Simulation summary

Calculations on Ni4Cu5 (I4/mmm) with EAM (force field) yield an elastic constant C44 of 103.0 GPa, a Poisson's ratio (Hill average) of 0.273, a longitudinal speed of sound in a polycrystal of 5.039 km/s, a transverse speed of sound in a polycrystal of 2.818 km/s and an elastic Debye temperature of 414.8 K. Calculations on RbIrS2 (#194) with r²SCAN yield a mean electron mass of 0.41 electron masses. Calculations on SrPdSn2 (#63) with r²SCAN yield a density of 6.813 g/cm³, a mean distance to the nearest neighbour of 2.878 Å, a lattice constant a of 4.655 Å, a lattice constant b of 19.76 Å, a lattice constant c of 4.572 Å and a mean distance from the Sr site to its 15 nearest neighbours of 3.628 Å. Calculations on Y2Pt3PdGa2 (#156) with PBEsol yield an energy of formation of -1.0 eV per atom. Calculations on C23H11F5O2S2 (#2) (at 2 GPa) with sX-LDA yield a calculated band gap of 1.7 eV. With PBEsol, we obtain for Pd4AuCuSn2 (#47) a calculated band gap of 0.0 eV. With SevenNet-l3i5 (machine-learned potential), we obtain for Hf3Nb2Pt (Cmmm) a bulk modulus of 145 GPa. Experimentally, MgSiN2 (Pna21) has a smallest direct gap of 6.35 eV (film, optical transmittance). With DD-r2SCANH, we obtain for MgSiN2 (#8) a calculated smallest direct gap of 4.682 eV. With r2SCAN+rVV10, we obtain for Ta3Nb2Fe (Cmmm) (spins ferromagnetic) a density of states within about 0.4 eV of the Fermi level of 1.037 states/eV per atom, a spin polarisation near the Fermi level of 7.51 % and a largest spin moment on one atom of 1.869 μB. Calculations on CoNiCu9Al (#156) with r²SCAN yield a net moment of 0.1 μB per atom. With PBEsol, we obtain for BaCo2Si (#194) a transverse speed of sound in a polycrystal of 2.287 km/s and an elastic Debye temperature of 282.0 K. With MS-B86bl, we obtain for VSnNbS6 (#8) a density of states within about 0.2 eV of the Fermi level of 0.180 states/eV per atom, a spin polarisation near the Fermi level of 0.36 % and a largest spin moment on one atom of 1.398 μB. With vdW-DF3-opt1, we obtain for ordered GeSe0.5Te0.5 (#31) (+1.2% biaxial strain in the (010) plane) a calculated band gap of 0.6 eV. With EAM (force field), we obtain for Ag2Cu5 (#139) (started as I4/mmm) a shear modulus (Hill average) of 44.87 GPa, a Young's modulus (Hill average) of 121.4 GPa, an elastic constant C11 of 226.4 GPa, an elastic constant C12 of 85.88 GPa, an elastic constant C13 of 123.3 GPa and an elastic constant C33 of 143.8 GPa. Calculations on zinc-blende MnTe (+1.5% biaxial strain in the (111) plane, other dimensions held) with MACE-MPA-0 (machine-learned potential) yield an energy relative to the unstrained cell of 4.122 meV/atom and a mean in-plane stress, positive in tension of 1.339 GPa. With SCAN+rVV10, we obtain for TeAs2 (#164) a volume of 24 Å³ per atom.